{"compound": "tetragonal CNV2", "space_group": "P4/mmm, No. 123", "method": "PBE", "formation energy per atom [eV/atom]": -0.70}
{"compound": "TiNiGe", "space_group": "Pnma", "method": "LDA", "mean atomic volume [Å³ per atom]": 13.1}
{"compound": "monoclinic Cd4HgSe3Te3Zn", "space_group": "Cm, No. 8", "method": "SevenNet-l3i5 (machine-learned potential)", "mean atomic volume [Å³ per atom]": 32.1}
{"compound": "HfNbCN", "space_group": "R3m", "method": "r2SCAN+D3(BJ)-ATM", "DOS near E_F (about ±0.4 eV) [states/eV per atom]": 0.313}
{"compound": "zinc oxide", "system": "Ga at the Zn position (Ga_Zn), 1 out of 18", "method": "PBEsol", "lattice parameter a [Å]": 3.240, "cell length c [Å]": 5.245, "average bond length at the dopant site (4 nearest neighbors) [Å]": 1.884, "per-atom volume change ΔV/V_0 [%]": 0.532}
{"compound": "monoclinic Cr2MoS6", "space_group": "C2/m, No. 12", "method": "rev-vdW-DF2", "computed bandgap [eV]": 0.00}
{"compound": "wurtzite gallium phosphide", "system": "(11-20) surface plane, 7.7-Å-thick slab", "method": "PBEsol+D3(BJ)", "ionization potential [eV]": 5.57, "experimental value": "GaP (F-43m): ionisation energy 6.01 eV"}
{"compound": "Co3InSnS2", "space_group": "R-3m", "system": "Al substituting for Sn, 1 in 4", "method": "SevenNet-0 (machine-learned potential)", "energy of substitution [eV]": -0.26}
{"compound": "beta-mercury sulfide", "method": "r2SCAN", "aggregate compressional wave velocity V_P [km s⁻¹]": 3.234, "v_t (polycrystal) [km s⁻¹]": 1.388, "θ_D^el [K]": 157.5, "experimental value": "HgS (cinnabar, P3121): longitudinal speed of sound 2.4 km/s, transverse speed of sound 1.27 km/s; HgS (phase not stated): Debye temperature 152 K (calorimetric, extrapolated to 0 K)"}
{"compound": "monoclinic Al6AsP5", "space_group": "Pm, No. 6", "system": "neutral Al vacancy (V_Al) (site 2 of 6), supercell of 24 atoms", "method": "PBEsol", "remark": "doubtful: the moment doesn't fit the electron count, so bands are partly filled on this k-mesh", "M_tot per cell [μB]": 0.626, "largest atomic spin magnetic moment [μB]": 0.128}
{"compound": "Si2CGe", "space_group": "P-4m2", "system": "Bi substituting for Ge, 25% Bi", "method": "PBEsol", "DOS near E_F (about ±0.4 eV) [states/eV per atom]": 0.257}
{"compound": "TiTaNbC3", "space_group": "I4mm", "system": "neutral Ta vacancy, 30-atom cell, from the pure elements", "method": "r2SCAN", "defect formation enthalpy ΔH_f [eV]": 5.38}
{"compound": "rhombohedral CdPSe3", "space_group": "R-3, No. 148", "system": "S at the P position (S_P), S doping level: 12.5%", "method": "LDA", "remark": "doubtful: the moment doesn't fit the electron count, so bands are partly filled on this k-mesh", "M_tot per cell [μB]": 0.751, "largest atomic spin magnetic moment [μB]": 0.187}
{"compound": "TaW3", "space_group": "Fm-3m", "method": "PBE", "crystallographic density D_x [g/cm3]": 18.37, "mean distance to the closest neighbouring atom [Å]": 2.781, "lattice parameter a [Å]": 6.422, "mean interatomic distance between tantalum and its 8 nearest neighbouring atoms [Å]": 2.781, "mean interatomic distance between tungsten and its 8 nearest neighbouring atoms [Å]": 2.781}
{"compound": "rhombohedral gallium(II) sulfide", "space_group": "R-3m, No. 166", "method": "CHGNet 0.3.0+D3(BJ) (machine-learned potential)", "mean atomic volume [Å³ per atom]": 20.7, "experimental value": "GaS (P63/mmc): volume 21.57 Å³/atom (diffraction)"}
{"compound": "rhombohedral MgS2", "space_group": "R-3m, No. 166", "system": "(11-20) surface plane, 7.9-Å-thick slab", "method": "PBEsol", "surface energy [J m⁻²]": 0.63}
{"compound": "orthorhombic tridymite (SiO2)", "space_group": "C2221", "system": "(110) surface, 4.4 Å film", "method": "HSE06@PBE", "computed smallest direct gap [eV]": 7.340, "experimental value": "bulk SiO2 (P42/mnm): optical gap 8.75 eV (single crystal, 290 K, optical absorption threshold)"}
{"compound": "cubic molybdenum monocarbide", "space_group": "F-43m, No. 216", "method": "PBEsol", "DOS near E_F (about ±0.4 eV) [states/eV per atom]": 0.680}
{"compound": "Pd2In3", "space_group": "P-3m1", "system": "(0001) surface, 16.9 Å film", "method": "LDA", "DOS near E_F (about ±0.2 eV) [states/eV per atom]": 0.393}
{"compound": "AuIn2", "space_group": "Fm-3m", "system": "(110) surface, 6.9 Å film", "method": "PBE", "workfunction [eV]": 3.99}
{"compound": "SSeW", "system": "neutral W-on-S antisite (W_S) in a sheet, supercell of 36 atoms", "method": "PBE", "M_tot per cell [μB]": 2, "largest atomic spin magnetic moment [μB]": 1.435}
{"compound": "hexagonal InSe2Ta", "space_group": "P-6m2, No. 187", "method": "PBEsol", "lattice parameter a [Å]": 3.389, "cell length c [Å]": 9.220, "crystallographic density D_x [g/cm3]": 8.215, "mean distance to the closest neighbouring atom [Å]": 2.664, "minimum interatomic distance [Å]": 2.572}
{"compound": "titanium disilicide", "system": "film, in (001) orientation,, ~9 Å thick, outermost Ti replaced by Ta", "method": "PBE", "DOS near E_F (about ±0.2 eV) [states/eV per atom]": 0.705}
{"compound": "MgZn3O4", "space_group": "Pm", "system": "N substituting for O (site 4 of 4), 25% N", "method": "PBE", "lattice parameter a [Å]": 5.353, "lattice parameter b [Å]": 3.212, "cell length c [Å]": 5.731, "average bond length at the dopant site (4 nearest neighbors) [Å]": 1.993, "per-atom volume change ΔV/V_0 [%]": 0.214}
{"compound": "monoclinic Al4AsP2Sb", "space_group": "Cm, No. 8", "system": "(010) surface plane, 6.1-Å-thick slab", "method": "PBEsol", "ionization potential [eV]": 5.30}
{"compound": "monoclinic arsenic triselenide", "space_group": "C2/m, No. 12", "system": "two-dimensional structure, 2-layer slab", "method": "GLLB-SC", "effective mass of electrons [m_0]": 0.13}
{"compound": "rock-salt tin monosulfide", "system": "Cu at the Sn position (Cu_Sn), 1 out of 16", "method": "PW91", "computed highest occupied to lowest unoccupied eigenvalue gap [eV]": 0.000}
{"compound": "TaMoCo4", "space_group": "F-43m", "system": "Mn substituting for Ta, 1 in 4", "method": "PBEsol", "DOS near E_F (about ±0.4 eV) [states/eV per atom]": 1.537, "spin polarisation in the vicinity of the Fermi level [%]": -4.81, "M_tot per cell [μB]": 2.856, "largest atomic spin magnetic moment [μB]": 1.955}
{"compound": "rhombohedral AlGa2O6Sc", "space_group": "R3, No. 146", "method": "HSEsol", "remark": "doubtful: it includes the strain energy of another functional's geometry", "enthalpy of mixing ΔH_mix from the R32 end members GaAlO3 and GaScO3 [meV atom⁻¹]": 3.269}
{"compound": "cristobalite-type boron arsenate", "system": "neutral As vacancy (V_As), 30-atom supercell, referenced to the pure elements", "method": "PBEsol+D3(BJ)", "remark": "doubtful: it includes the strain energy of another functional's geometry", "defect formation enthalpy ΔH_f [eV]": 8.09}
{"compound": "Ca2ZnBN3", "space_group": "I4/mmm", "method": "PBEsol", "computed bandgap [eV]": 0.00}
{"compound": "monoclinic AuI3Rb", "space_group": "C2/m, No. 12", "method": "PBEsol", "lattice parameter a [Å]": 13.32, "lattice parameter b [Å]": 7.890, "cell length c [Å]": 8.451, "crystallographic density D_x [g/cm3]": 5.636, "mean distance to the closest neighbouring atom [Å]": 2.855, "cell angle beta (conventional cell) [°]": 118.4, "experimental value": "a = 13.447, b = 7.873, c = 8.767 Å (single crystal, 200 K, single-crystal X-ray diffraction, on the paper's own axes)"}